crystal & symmetry & case & functional & result & expt. \\
\hline
trigonal Fe7GaAl4 & P-3m1, No. 164 & (10-10) surface, film thickness 10.5 Å & mBEEF & net magnetic moment μ 1.35 μ_B/atom & - \\
monoclinic Ba4Bi2S & C2/m, No. 12 & (100) surface, film thickness 12.3 Å & DFT (PBEsol) & conduction band minimum below the vacuum level 2.09 eV & - \\
tetragonal CoAl4 & I4/mmm, No. 139 & neutral aluminum-on-cobalt antisite (Al_Co), 25-atom simulation cell & MGGAC & DOS within ~0.4 eV of EF 0.340 states/eV per atom & - \\
orthorhombic YIrGa & Pnma, No. 62 & (001) surface, film thickness 15.4 Å & SCAN+rVV10 & theoretical energy band gap 0.00 eV & - \\
tetragonal Fe5Al4Si & P4/mmm, No. 123 & (110) surface, film thickness 4.0 Å & DFT (PBEsol) & work function 4.52 eV & - \\
SrCrO4 & I41/a & - & r2SCAN+rVV10 & V/N 13.6 A^3/atom & SrCrO4 (P21/c): volume = 14.26 Å³/atom (diffraction) \\
tetragonal MgY4Rh5 & P4/mmm, No. 123 & hafnium atom occupying an yttrium lattice site (Hf_Y) (14-fold site), 1 out of 16 & HSE06 hybrid DFT & DOS within ~0.4 eV of EF 0.295 states/eV per atom & - \\
CdMg4O5 & I-4 & - & HSE06 hybrid DFT & 50th-percentile optical transition energy 10.20 eV & - \\
tetragonal CoNi4 & I4/m, No. 87 & - & r2SCAN meta-GGA & a-axis lattice constant 5.495 Å; c-axis length 3.493 Å; D_calc 9.248 g/cm^3; ⟨dNN⟩ 2.445 Å; shortest nearest-neighbor distance 2.444 Å & - \\
AgIn4 & I4/m & - & OFR2 & DOS within ~0.2 eV of EF 0.450 states/eV per atom & - \\
monoclinic Sr5PtAg2 & C2/c, No. 15 & cadmium atom occupying a silver lattice site (Cd_Ag), with 25% cadmium & r2SCAN meta-GGA & a-axis lattice constant 18.51 Å; b 7.599 Å; c-axis length 8.473 Å; mean distance between the dopant and its 8 nearest neighbours 3.527 Å; relative change in volume per atom 1.559 % & - \\
LaY4Al2 & - & (11-20) slab, thickness t ≈ 8 Å (ordered-cell indices), Cd substitution at the outermost Al sites & HSE06 hybrid DFT & theoretical energy band gap 0.00 eV & - \\
tetragonal AgInGeO4 & I-4, No. 82 & (100) surface, film thickness 5.4 Å & HSE06 hybrid DFT & conduction band minimum below the vacuum level 5.44 eV & - \\
Mo4NiCuAl10 & Pmmm & - & r2SCAN+rVV10 & DOS within ~0.4 eV of EF 0.423 states/eV per atom & - \\
Ni3Sn & P63/mmc & (10-10) surface, 13.6 Å film & r2SCAN meta-GGA & DOS within ~0.2 eV of EF 0.868 states/eV per atom & - \\
cubic Ta6IrRh & Pm-3, No. 200 & - & PET-OMat-S (machine-learned potential) & mixing enthalpy with respect to Pm-3n Ta3Ir and Pm-3n Ta3Rh -0.578 meV atom⁻¹ & - \\